ordered Cd0.5Hg0.5S0.5Te0.5 (No. 160), under biaxial strain of +3% in the (0001) plane, other dimensions fixed | DFT (PBE) (remark: without LO-TO splitting) | highest Γ-point phonon frequency 229 1/cm
SnZnO2 (P4/mmm) | MACE-MPA-0 (machine-learned potential) (remark: without LO-TO splitting) | highest Γ-point phonon frequency 177 1/cm
BiCl3 (Pm-3m), +2% biaxial strain in the (001) plane | DFT (PBEsol) (remark: doubtful; without LO-TO splitting) | highest Γ-point phonon frequency 83 1/cm
ReO3-type WO3, +2.4% (001) biaxial strain | PET-OMat-S (machine-learned potential) (remark: without LO-TO splitting) | highest Γ-point phonon frequency 602 1/cm
CoSbS (No. 198) | r2SCAN meta-GGA (remark: without LO-TO splitting) | highest Γ-point phonon frequency 355 1/cm
TiRu (P4/nmm) | PET-OMat-S (machine-learned potential) (remark: without LO-TO splitting) | highest Γ-point phonon frequency 282 1/cm
Ge7Si5 (No. 156) | PET-OMat-S (machine-learned potential) (remark: without LO-TO splitting) | highest Γ-point phonon frequency 464 1/cm
RuMg (No. 123) | WC (remark: without LO-TO splitting) | highest Γ-point phonon frequency 306 1/cm
HfSiC2 (No. 186) | PET-MAD-S 1.6 (machine-learned potential) (remark: without LO-TO splitting) | highest Γ-point phonon frequency 892 1/cm
TiSnS4 (No. 10) | r²SCAN+rVV10 (remark: without LO-TO splitting) | highest Γ-point phonon frequency 360 1/cm
InGaAlP3 (P3m1) | SevenNet-l3i5 (machine-learned potential) (remark: without LO-TO splitting) | highest Γ-point phonon frequency 394 1/cm
Al3PAsSb (P3m1) | PET-OMAD-S (machine-learned potential) (remark: without LO-TO splitting) | highest Γ-point phonon frequency 415 1/cm
L10 TiGa | DFT (PBE) (remark: without LO-TO splitting) | highest Γ-point phonon frequency 258 1/cm
ordered Ge0.25Si0.75 (No. 187) | optB88-vdW (remark: without LO-TO splitting) | highest Γ-point phonon frequency 481 1/cm [observed: Ge0.25Si0.75 (diamond-type random alloy, Fd-3m): highest zone-centre phonon 502 cm⁻¹ (film, 300 K, Raman scattering)]
ordered GeS0.25Se0.5Te0.25 (No. 6) | DFT-LDA (remark: without LO-TO splitting) | highest Γ-point phonon frequency 298 1/cm
SnZn3Zr4O12 (No. 204) | MACE-MPA-0 (machine-learned potential) (remark: without LO-TO splitting) | highest Γ-point phonon frequency 688 1/cm